Computed values

In3AlBi4 (space group R3m, rhombohedral); OFR2; cell volume per atom 36.0 A^3/atom
Ge2SiC (space group P-4m2, tetragonal), under an applied pressure of 3 GPa; SOGGA11; cell volume per atom 15.8 A^3/atom
magnesia (MgO) (space group P3m1, trigonal); r2SCAN+D3(BJ); cell volume per atom 11.7 A^3/atom [expt.: MgO (Fm-3m): volume 9.35 Å³/atom (300 K, diffraction)]
NiAs-type AuSn, ε_[0001] = +1%, uniaxial; PET-MAD-S 1.6 (machine-learned potential); cell volume per atom 23.1 A^3/atom [expt.: unstrained AuSn (P63/mmc): volume 22.35 Å³/atom (diffraction)]
ZrTi2Cu (space group P4/mmm, tetragonal); DFT-PBEsol; cell volume per atom 16.6 A^3/atom
NdInOSe2 (space group P4/nmm, tetragonal), under an applied pressure of 3 GPa; BEEF-vdW; cell volume per atom 22.0 A^3/atom
Mg2Cd3S5 (space group Imm2), +2% biaxial strain in the (100) plane; DFT-PBEsol; cell volume per atom 24.3 A^3/atom
NiSn2 (space group Fm-3m, cubic); PET-OMat-S (machine-learned potential); cell volume per atom 20.7 A^3/atom
BaCrNiAs2 (space group I-4m2), at 12 GPa; DFT-PBEsol; cell volume per atom 17.5 A^3/atom
Al4PAs3 (space group R3m, rhombohedral), under an applied pressure of 2 GPa; DFT-PBEsol; cell volume per atom 21.7 A^3/atom
InZrTe (space group P4/nmm, tetragonal); mBEEF; cell volume per atom 30.0 A^3/atom
AgZn4 (space group C2/m, monoclinic); DFT (r2SCAN); cell volume per atom 14.8 A^3/atom
Mg3VRh4 (space group R-3m, rhombohedral); PET-MAD-S 1.6 (machine-learned potential); cell volume per atom 14.3 A^3/atom
Sr2AgMg (space group Amm2); DFT-PBEsol; cell volume per atom 33.8 A^3/atom
Tl2Sn2S3 (space group C2/m, monoclinic); DFT (r2SCAN); cell volume per atom 27.5 A^3/atom
Pt2B (space group P6_3/mmc, hexagonal); hybrid DFT (HSE06); cell volume per atom 12.7 A^3/atom